First-principles data

DFT-r2SCAN gives AlB2-type tantalum diboride (strained +3.38% in shear between [11-20] and [1-100]) a lowest zone-center optical phonon frequency (negative if imaginary) of 376.0 cm^-1. DFT-PBE predicts that Al4PAs2Sb (space group R3m) has an E_f of -0.40 eV atom⁻¹. Measurements on NbRu (P4/mmm) find a volume of 15.88 Å³/atom (diffraction). DFT (LDA) gives NbRu (space group P-6m2) a mean atomic volume of 14.9 Å³/atom. DFT-PBE predicts that Sn2PbC3 (space group P3m1) (ε_[0001] = -3%, uniaxial) (remark: doubtful: the gap is so narrow that the bands may be crossed or inverted) has a computed band gap of 0.12 eV. DFT-PBEsol predicts that HgCsBr3 (space group P63mc) has a ΔE (vs. Pm-3m phase) of -1.11 meV per atom. PBE+D3(BJ) gives Ga2Tl2Se3Te (space group P3m1) a Voigt–Reuss–Hill shear modulus of 16.00 GPa, a Young's modulus (Voigt–Reuss–Hill average) of 40.45 GPa, an elastic constant C11 of 62.61 GPa, an elastic constant C12 of 20.33 GPa, an elastic constant C13 of 16.02 GPa and an elastic constant C33 of 36.83 GPa. DFT-PBE gives WMoO6 (space group P21) (remark: doubtful: it includes the strain energy of another functional's geometry) an E_f of -2.05 eV atom⁻¹. optB88-vdW gives InScO3 (space group R3c) a computed band gap of 2.94 eV. PBE+D3(BJ) predicts that AlMgSe2I (space group P2/m) has a Debye temperature derived from elastic moduli of 215.1 K. Experiment gives CuIn5S4Se4 (phase not stated) a band gap of 1.3 eV (film, spray-pyrolysed). DFT-r2SCAN gives CuIn5S4Se4 (space group Cmm2) (-3% uniaxial strain along [010]) a computed band gap of 0.47 eV. In the lab, Pd2MnSb (Fm-3m) shows an ordered moment of 4.4 μB (for Mn, magnetic and neutron diffraction study). DFT-PBE predicts that Pd2MnSb (space group P4/mmm) (ordered P4/mmm structure with 67% unlike-atom pairs) has an average DOS within approximately ±0.4 eV of the Fermi level of 0.657 states/eV per atom, a spin polarization near the Fermi level of -8.14 %, a largest atomic spin magnetic moment of 3.980 μB and an energy relative to the ordered Fm-3m structure of 50.59 meV per atom. DFT-PBEsol gives NbTaO4 (space group Cmmm) an average DOS within approximately ±0.2 eV of the Fermi level of 0.503 states/eV per atom. DFT-PBEsol gives ZrHf3Se8 (space group Pmm2) a mean atomic volume of 23.0 Å³/atom. Measurements on HfO2 (phase not stated) find an electronic permittivity of 4 (refractive index squared) and a refractive index of 1.95 (infrared). DFT (LDA) gives hafnium oxide (space group P42/nmc) a lowest zone-center optical phonon frequency (negative if imaginary) of 110.1 cm^-1, a direction-averaged optical dielectric constant of 5.070, an orientationally averaged refractive index in the long-wavelength limit of 2.252 and a double refraction (n_e − n_o) of -0.085. PET-OMAD-S (machine-learned potential) predicts that In4GaAs2Sb3 (space group R3m) has a Voigt–Reuss–Hill shear modulus of 21.59 GPa, a Young's modulus (Voigt–Reuss–Hill average) of 55.93 GPa, an elastic constant C11 of 78.24 GPa, an elastic constant C12 of 30.26 GPa, an elastic constant C13 of 26.66 GPa and an elastic constant C33 of 85.91 GPa. vdW-DF-C09 gives MgKCsSe2 (space group P-4m2) a mean atomic volume of 33.7 Å³/atom. MACE-MPA-0 (machine-learned potential) gives Ba3SnNb2O9 (space group P4/mmm) a lowest zone-center optical phonon frequency (negative if imaginary) of 62.28 cm^-1. DFT-PBEsol predicts that Hf4N3 (space group I4/mmm) (ε_[001] = +0.75%, uniaxial) has an average lateral strain of -0.166 %. MACE-MPA-0 (machine-learned potential) gives Co6WTa (space group P-6m2) a lowest zone-center optical phonon frequency (negative if imaginary) of 94.16 cm^-1. optB86b-vdW gives ZrHfCN (space group P2/m) (ε_[001] = -1%, uniaxial) a mean atomic volume of 12.2 Å³/atom. revPBE+D3(BJ) gives a nanosheet of boron arsenide an average two-dimensional elastic modulus E_2D of 118.7 N/m. MACE-MPA-0 (machine-learned potential) gives ZnCd2CaO4 (space group Pm) (ordered Pm structure with 46% unlike-atom pairs) a mean atomic volume of 16.0 Å³/atom. DFT-PBE predicts that Hf3C2 (space group P63/mmc) (same cell size and shape as Ti3C2) has an average nearest-neighbour interatomic distance of 2.140 Å and an average distance from the Hf site to its first coordination shell of 2.169 Å. DFT-PBEsol gives AgNi2Ge (space group Fm-3m) (same cell size and shape as Ni2ZnGe) an elastic constant C44 of 62.63 GPa, a largest atomic spin magnetic moment of 0.000 μB and a ν_H of 0.444.